Computed values

r2SCAN gives weberite-type La3TaO7 (Cmcm, #63) a net magnetization of 0.00 μ_B/atom.
r2SCAN+rVV10 gives Cu16Cd8Sn7ReTe16S16 (Fmm2, #42) (remark: the magnetic order is undecided) a net magnetization of 0.02 μ_B/atom.
r2SCAN+U predicts that Ho8Cr7O28(NO4) (I222, #23) (remark: 4f moments left out) has a net magnetization of 0.15 μ_B/atom.
revTPSS predicts that Sc8FeCu2 (C2/m, #12) has a net magnetization of 0.00 μ_B/atom.
r2SCAN+rVV10 predicts that Sc5Co2In4 (Pbam, #55) has a net magnetization of 0.00 μ_B/atom.
r2SCAN predicts that BaPb3Bi (R3m) has a net magnetization of 0.00 μ_B/atom.
r2SCANh gives Rb2Sn2Te3 (P21/c) a net magnetization of 0.00 μ_B/atom.
r2SCAN+rVV10 gives rhombohedral double perovskite Ba2BiSbO6 a net magnetization of 0.00 μ_B/atom.
r2SCAN gives Er2Al (Pnma, #62) (remark: 4f moments left out) a net magnetization of 0.00 μ_B/atom.
PBEsol predicts that Sc4CoGe8 (Pmm2, #25) has a net magnetization of 0.00 μ_B/atom.
r2SCAN predicts that Zr3RuO (Cmcm, #63) has a net magnetization of 0.00 μ_B/atom.
r2SCAN gives tetragonal Heusler Rh2FeSn a net magnetization of 1.03 μ_B/atom. Experiment gives it a saturation moment per atom of 0.925 μB.
r2SCAN+rVV10 predicts that Pb15FeS48 (Cm, #8) (remark: the magnetic order is undecided) has a net magnetization of 0.06 μ_B/atom.
HSE06 gives β-erbium disilicate (remark: 4f moments left out) a net magnetization of 0.00 μ_B/atom.
HSEsol gives Tl24SrZn7Cl40 (I-4m2, #119) a net magnetization of 0.00 μ_B/atom.
r2SCAN predicts that ScPtGe (Pnma, #62) has a net magnetization of 0.00 μ_B/atom.
r2SCAN gives MgBeSn2P4 (I-4, #82) a net magnetization of 0.00 μ_B/atom.
r2SCAN predicts that CaIn2S4 (Imma) has a net magnetization of 0.00 μ_B/atom.
r2SCAN+rVV10 predicts that As3TeSe6 (P21/m, #11) has a net magnetization of 0.00 μ_B/atom.
r2SCAN0 gives Cs24Pr7WO24 (Cm, #8) (remark: 4f moments left out; the magnetic order is undecided) a net magnetization of 0.02 μ_B/atom.
r2SCAN+rVV10 predicts that Y3C (Immm, #71) has a net magnetization of 0.00 μ_B/atom.
r2SCAN gives ZrMo2O8 (P-3m1) a net magnetization of 0.00 μ_B/atom.
r2SCAN predicts that Al2W3O12 (Pbcn) has a net magnetization of 0.00 μ_B/atom.
HSE06 gives KGeTaO5 (C2/c, #15) a net magnetization of 0.00 μ_B/atom.
r2SCAN predicts that scheelite-type lithium gadolinium molybdate (I-4, #82) (remark: the magnetic order is undecided) has a net magnetization of 0.58 μ_B/atom.
r2SCAN predicts that NaNi5As3 (Cmcm, #63) has a net magnetization of 0.00 μ_B/atom.
r2SCAN predicts that Hf3TaAl2C2 (P3m1, #156) has a net magnetization of 0.00 μ_B/atom.
r2SCAN gives CdGaSbTe (Pmn21, #31) a net magnetization of 0.00 μ_B/atom.
PBEsol predicts that orthorhombic Y3Ge5 has a net magnetization of 0.00 μ_B/atom.
r2SCAN predicts that HgZnSe2 (I-42d, #122) has a net magnetization of 0.00 μ_B/atom.
r2SCANh gives Ga4As3P (P-43m, #215) a net magnetization of 0.00 μ_B/atom.
r2SCAN gives NiSi3P4 (I-42m) a net magnetization of 0.00 μ_B/atom.